[LDA] KH2PO3Te [Cm, no. 8]: formation energy from the elements = -1.59 eV atom⁻¹
[PBE] RbKRhF6 (rubidium potassium rhodium fluoride) [F-43m, no. 216], +1.5% uniaxial strain along [001]: net spin moment = 0.11 μB per atom
[PET-MAD-S 1.6 (machine-learned potential)] GeSi3O8 [P-4, no. 81], +0.5% biaxial strain in the (001) plane: volume = 15.2 Å^3/atom
[SevenNet-0 (machine-learned potential)] cubic dititanium carbide, -2% biaxial strain in the (001) plane: E(ε) − E(0) = 6.152 meV/atom, average in-plane stress (σxx + σyy)/2 (tensile > 0) = -3.797 GPa
[SCAN] BaHfSi3O9 [P-6c2, no. 188] (remark: doubtful: it includes the strain energy of another functional's geometry): formation energy from the elements = -3.39 eV atom⁻¹
[LDA+U] SnSiO4 [Cmmm] (remark: without LO-TO splitting): highest Γ-point phonon frequency = 848 cm⁻¹
[PBEsol] molybdenum disulfide (MoS2), two-dimensional (2D) nanosheet: mean in-plane stiffness (2D Young's modulus) = 134.4 N/m
[PET-OMat-S (machine-learned potential)] Ge6SSe3Te2 [C2/m, no. 12], at 3 GPa: volume = 22.6 Å^3/atom
[PET-OMat-S (machine-learned potential)] intermetallic Ag8Cu7Al [P3m1, no. 156], +0.75% uniaxial strain along [11-20]: volume = 15.2 Å^3/atom
[SevenNet-l3i5 (machine-learned potential)] NbPCl [R3m] (remark: doubtful: it includes the strain energy of another functional's geometry): formation energy from the elements = -0.67 eV atom⁻¹
[MACE-MPA-0 (machine-learned potential)] intermetallic TiCu [P3m1, no. 156]: softest optical mode frequency at q = 0 (negative if unstable) = 29.05 cm⁻¹
[PBE] intermetallic RuCo5Ni [Cm, no. 8], +2.4% uniaxial strain along [010]: lattice parameter a = 8.373 angstrom, lattice constant b = 2.589 angstrom, cell length c = 7.433 angstrom, mass density = 9.397 g/cm3, mean nearest-neighbour (NN) spacing = 2.486 angstrom, shortest Ni–neighbor distance in the first coordination shell = 2.478 angstrom
[PBE0@PBE] In3Al2GaSe6 (indium aluminum gallium selenide), two-dimensional (2D) nanosheet, +0.75% biaxial strain in its plane: theoretical min. direct gap = 3.308 eV
[PET-MAD-S 1.6 (machine-learned potential)] Sc4InN5 (scandium indium nitride) [C2/m, no. 12]: softest optical mode frequency at q = 0 (negative if unstable) = 140.9 cm⁻¹
[r2SCAN] YScInN3 [P3m1], +3% shear strain between [11-20] and [1-100]: theoretical VBM–CBM gap = 1.45 eV
[rev-vdW-DF2] HfTaSe4 (hafnium tantalum selenide) [P-3m1, no. 164]: lattice parameter a = 3.606 angstrom, cell length c = 12.37 angstrom, mass density = 8.051 g/cm3, mean nearest-neighbour (NN) spacing = 2.639 angstrom, shortest Ta–neighbor distance in the first coordination shell = 2.628 angstrom, largest Ta–ligand distance in the first coordination shell = 2.628 angstrom
[RPBE] CoNiO2 (cobalt nickel oxide) [R-3m, no. 166]: net spin moment = 0.25 μB per atom
[r2SCAN] nickel chloride (NiCl2), two-dimensional (2D) nanosheet, -1.2% biaxial strain in its plane (remark: without LO-TO splitting): highest Γ-point phonon frequency = 295 cm⁻¹
[PBEsol] In5GaSe6 (indium gallium selenide), two-dimensional (2D) nanosheet, +1.5% biaxial strain in its plane: E(ε) − E(0) = 3.244 meV/atom, mean in-plane stress (σxx + σyy)/2 (negative in compression) = 1.031 N/m
[PBEsol] HfZrN2 (hafnium zirconium nitride) [P4/mmm, no. 123], +2% biaxial strain in the (001) plane: volume = 12.0 Å^3/atom
[PBEsol] Y2InAl2N5 (yttrium indium aluminum nitride) [R3m, no. 160]: volume = 11.6 Å^3/atom
[PET-OMat-S (machine-learned potential)] BaAg2ZrTe4 (barium silver zirconium telluride) [Cmm2, no. 35], at 4 GPa: volume = 30.8 Å^3/atom
[PBE] 3C-silicon carbide [F-43m, no. 216]: shear modulus (VRH average) = 186.2 GPa, modulus of elasticity (Hill average) = 432.4 GPa, energy relative to the R3m phase = 0.50 meV/atom, νH = 0.161, Vickers hardness predicted by an empirical model = 28.11 GPa [expt.: shear modulus = 192 GPa (zinc blende (3C, beta), quoted earlier experiment), Young's modulus = 440 GPa (polycrystal, CVD, over 99.99% dense), Poisson's ratio = 0.19 (β), microindentation hardness = 2500 kgf/mm², or 24.52 GPa (β, cubic)]
[PBEsol+D3(BJ)] Ge3Si3N8 [R3], -3.6% uniaxial strain along [0001] (remark: doubtful): harmonic average of the effective mass of holes over crystal directions = 1.250 m0
[r²SCAN+rVV10] HfIr3 [Pm-3m]: elastic stiffness c44 = 229.2 GPa, νH = 0.264, longitudinal wave speed cL in a polycrystal = 5.139 km s⁻¹, transverse elastic wave velocity in the polycrystal = 2.909 km s⁻¹, elastic Debye temperature θD = 388.6 K
[PET-OMat-S (machine-learned potential)] intermetallic W5Mo [Cmmm, no. 65], -3% uniaxial strain along [100]: volume = 15.9 Å^3/atom
[PBE] Lu2MnCrC4 (lutetium manganese chromium carbide) [Pmmn, no. 59]: formation energy from the elements = -0.26 eV atom⁻¹
[PBEsol+D3(BJ)] germanium carbide (GeC) [P-6m2, no. 187]: volume = 10.7 Å^3/atom
[PBE] Na2Ca2AsSb [P4mm, no. 99] (remark: without LO-TO splitting): highest Γ-point phonon frequency = 216 cm⁻¹
[LDA] InGa3P4 (indium gallium phosphide) [R3m, no. 160], -2.4% uniaxial strain along [1-100]: volume = 20.7 Å^3/atom
[PBE] Mg2PCl [R3m, no. 160]: theoretical min. direct gap = 0.285 eV
[PBEsol] CoMn2O4 [Fd-3m] (remark: not the ground state; doubtful): net spin moment = 1.00 μB per atom [expt.: CoMn2O4 (spinel): saturation moment per atom = 0.014 μB (4 K)]